{"formula": "ordered Cd0.5Zn0.5Se", "sg": "#115", "xc": "Stillinger-Weber (force field)", "remark": "without LO-TO splitting", "highest zone-center phonon frequency [cm⁻¹]": 315}
{"formula": "Si", "observed": "highest zone-centre phonon = 519.5 cm⁻¹ (diamond, Raman)", "xc": "DFT (r2SCAN)", "remark": "without LO-TO splitting", "highest zone-center phonon frequency [cm⁻¹]": 519}
{"formula": "Rb2SnBrClI4", "sg": "#107", "xc": "PET-MAD-S 1.6 (machine-learned potential)", "remark": "without LO-TO splitting", "highest zone-center phonon frequency [cm⁻¹]": 269}
{"formula": "Cs2PtCl6", "sg": "#225", "case": "+1.5% uniaxial strain along [001]", "observed": "unstrained Cs2PtCl6 (Fm-3m): highest zone-centre phonon = 338.9 cm⁻¹ (low-temperature Raman)", "xc": "DFT (PBE)", "remark": "without LO-TO splitting", "highest zone-center phonon frequency [cm⁻¹]": 317}